| Compound | Space group | measured | Method | Volume per atom [Å3/atom] |
|---|---|---|---|---|
| V₂GeC MAX phase | - | - | AM05 | 11 |
| 1T-VSe₂ | - | - | SCAN | 21 |
| ThCr2Si2-type LaPd₂As₂ | - | - | optB86b-vdW | 19 |
| Heusler Fe₂VSn | - | volume 13.23 Å³/atom (diffraction) | PET-OMATPES (a learned potential that was trained on r2SCAN), at its own relaxed structure and not DFT's | 15 |
| ThOTe | P4/nmm, No. 129 | volume 21.27 Å³/atom (100 K, diffraction) | r2SCAN+rVV10 | 22 |
| D03 Fe3Ga | Fm-3m | Fe3Ga (Pm-3m): volume 12.67 Å³/atom (diffraction) | revTPSS | 11 |
| α-Ta₂C | P-3m1, No. 164 | volume 13.77 Å³/atom (293 K, diffraction) | B3LYP | 14 |
| wurtzite CdSe | - | volume 28.05 Å³/atom (diffraction) | revTPSS | 29 |
| alpha-Dy | - | volume 31.53 Å³/atom (49 K, diffraction) | revPBE | 33 |
| NdGaO3 | Pnma | volume 11.44 Å³/atom (diffraction) | RPBE | 12 |
| vacancy-ordered double perovskite Cs₂SnBr₆ | - | - | DFT-PBEsol | 35 |
| HfGeO₄ | I4₁/a, No. 88 | volume 10.34 Å³/atom (diffraction) | vdW-DF-cx | 10 |
| Cd₃As₂ | I4₁/acd, No. 142 | volume 25.36 Å³/atom (100 K, diffraction) | vdW-DF2 | 30 |
| B20 PtAl | P2₁3, No. 198 | - | rev-vdW-DF2 | 15 |
| HoPt3 | Pm-3m | volume 16.78 Å³/atom (diffraction) | vdW-DF2 | 19 |
| cubic HgTe | F-43m, No. 216 | volume 33.85 Å³/atom (diffraction) | SCAN | 34 |
| B2 TmZn | - | volume 21.70 Å³/atom (diffraction) | revPBE | 22 |
| LaNiC₂ | Amm2, No. 38 | - | revPBE | 14 |
| Nb₂CAs MAX phase | P6₃/mmc, No. 194 | - | r2SCAN, at 300 K with vibrations | 14 |
| spinel ZnCr₂S₄ | Fd-3m, No. 227 | volume 17.78 Å³/atom (diffraction) | DFT-r2SCAN | 18 |
| C40 TaSi₂ | - | volume 14.47 Å³/atom (diffraction) | OFR2 | 14 |
| NaInO₂ | R-3m, No. 166 | - | optB86b-vdW | 13 |
| CsNbB₂O₆ | Pmn2₁, No. 31 | volume 14.58 Å³/atom (diffraction) | optB86b-vdW | 15 |
| triclinic CuWO₄ | P-1, No. 2 | volume 11.10 Å³/atom (diffraction) | vdW-DF-cx | 11 |